First-principles data

| Formula | Space group | System | experimental value | Theory | Atomic volume [Å³ per atom] |
|---|---|---|---|---|---|
| CrCo12Sn3 | P4/mmm | - | - | SevenNet-l3i5 (machine-learned potential) | 12.6 |
| Zr5Se8Te2 | P3m1 | -3% biaxial strain in the (0001) plane | - | rev-vdW-DF2 | 24.9 |
| In6N5As | P31m | -1.6% uniaxial strain along [11-20] | - | GFN1-xTB (tight binding) | 18.3 |
| Hf2Pd3Ag | P4mm | - | - | rMS-RPBEl | 17.1 |
| BeOsSi | I4mm | - | - | SevenNet-l3i5+D3(BJ) (machine-learned potential) | 11.1 |
| β-PbO | Pbcm | at 1 GPa | PbO (Pbcm) at ambient pressure: volume 19.22 Å³/atom (diffraction) | PET-OMAD-S+D3(BJ) (machine-learned potential) | 17.3 |
| SnGeSe2 | R-3m | - | - | PET-OMat-S (machine-learned potential) | 25.2 |
| MgIrRuNiC | Pmmm | - | - | r2SCAN meta-GGA | 12.4 |